Simulation summary

crystal & space group & system & theory & cell volume per atom [A^3/atom] & observed \\
\hline
triclinic Al3 As1 Ga3 P5 & P1, triclinic & at p = 1 GPa & GFN1-xTB (tight binding) & 21.6 & - \\
trigonal C2 Nb1 Ta1 & P$\bar{3}$m1, trigonal & - & PET-OMAD-S (machine-learned potential) & 11.4 & - \\
orthorhombic Cu7 Ni1 & Cmmm, orthorhombic & - & DFT (LDA) & 10.9 & - \\
rhombohedral Mo1 N2 Zr1 & R$\bar{3}$m, rhombohedral & - & SevenNet-l3i5 (machine-learned potential) & 11.4 & - \\
cubic K$_{3}$Sb & - & - & DFT (PBEsol) & 36.6 & volume = 38.29 Å³/atom (diffraction) \\
monoclinic Ga1 Nb1 S2 Se2 & P2/m, monoclinic & - & PBE+D3(BJ) & 21.0 & - \\
calomel (HgCl) & - & - & PBEsol+D3(BJ) & 25.2 & volume = 27.35 Å³/atom (diffraction) \\
CdSb2 & Pna21 & - & vdW-DF-C09 & 35.1 & - \\
B2 NiAl & Pm$\bar{3}$m, cubic & +0.8% isotropic strain within the (111) plane & PET-OMat-S (machine-learned potential) & 12.2 & unstrained NiAl (Pm-3m): volume = 11.96 Å³/atom (diffraction) \\
tetragonal Ca2 Ge2 Mg1 Pb1 & P$\bar{4}$m2, tetragonal & P$\bar{4}$m2 ordering, 67% unlike pairs & MACE-MPA-0 (machine-learned potential) & 28.5 & - \\
HfSnS4 & P-3m1 & - & PBE+D3(BJ) & 22.0 & - \\
monoclinic Cr3 Hf4 N7 & C2/m, monoclinic & - & DFT (PBEsol) & 10.3 & - \\
orthorhombic Pb1 Si1 Sn2 & Pmm2, orthorhombic & +0.75% isotropic strain within the (001) plane & DFT (LDA) & 30.4 & - \\
NiGe & P6/mmm & - & AM05 & 13.7 & NiGe (Pnma): volume = 13.40 Å³/atom (diffraction) \\
trigonal Ge5 Sn3 & P3m1, trigonal & +1% strain applied along the [1$\bar{1}$00] axis & PET-OMat-S+D3(BJ) (machine-learned potential) & 27.8 & - \\
L12 LaPd$_{3}$ & Pm$\bar{3}$m, cubic & - & MACE-MPA-0 (machine-learned potential) & 19.2 & volume = 18.98 Å³/atom (diffraction) \\
LiAgPbN2 & P-4m2 & - & PET-OMat-S (machine-learned potential) & 15.7 & - \\
rhombohedral Al2 As1 P1 & R3m, rhombohedral & - & DFT (PBE) & 22.2 & - \\
tetragonal Mo1 Re1 S6 & P4/m, tetragonal & at p = 2 GPa & SevenNet-l3i5 (machine-learned potential) & 20.8 & - \\
delta-GaSe & - & - & PBE+D3(BJ) & 24.5 & volume = 24.41 Å³/atom (diffraction) \\
rhombohedral In1 N7 Sc6 & R$\bar{3}$m, rhombohedral & +2% isotropic strain within the (0001) plane & DFT (PBEsol) & 11.7 & - \\
B2 AuZn & Pm$\bar{3}$m, cubic & - & CHGNet 0.3.0 (machine-learned potential) & 16.3 & volume = 15.58 Å³/atom (diffraction) \\
rhombohedral O3 Sn1 Zn1 & R3m, rhombohedral & - & PET-MAD-S 1.6+D3(BJ) (machine-learned potential) & 11.7 & - \\
Si7C & Amm2 & -3.6% biaxial strain in the (001) plane & PET-OMat-S (machine-learned potential) & 16.9 & - \\
SiGe & P63/mmc & - & DFT (r2SCAN) & 17.9 & - \\
SnGe7S2Se6 & Pm & -0.8% biaxial strain in the (001) plane & rev-vdW-DF2 & 23.1 & - \\
rhombohedral Cl1 N1 Sr2 & R$\bar{3}$m, rhombohedral & -4.5% isotropic strain within the (0001) plane & PET-MAD-S 1.6 (machine-learned potential) & 21.7 & unstrained Cl1 N1 Sr2 (R-3m): volume = 22.81 Å³/atom (diffraction) \\
orthorhombic Cr1 F9 Tl5 & Pmc2$_{1}$, orthorhombic & - & PBE+U & 20.2 & - \\
rutile TiO$_{2}$ & - & -1.5% isotropic strain within the (100) plane & PET-OMat-S (machine-learned potential) & 10.6 & unstrained TiO2 (P42/mnm): volume = 10.41 Å³/atom (diffraction) \\
tetragonal Hg1 S2 Se2 Si1 Zn1 & P$\bar{4}$, tetragonal & +1.5% isotropic strain within the (110) plane & MACE-MPA-0 (machine-learned potential) & 25.1 & - \\
trigonal Ge1 S2 Te2 W1 & P3m1, trigonal & - & rev-vdW-DF2 & 22.6 & - \\
hexagonal C4 Mo3 W1 & P6$_{3}$/mmc, hexagonal & -1.2% isotropic strain within the (0001) plane & DFT (PBEsol) & 10.1 & - \\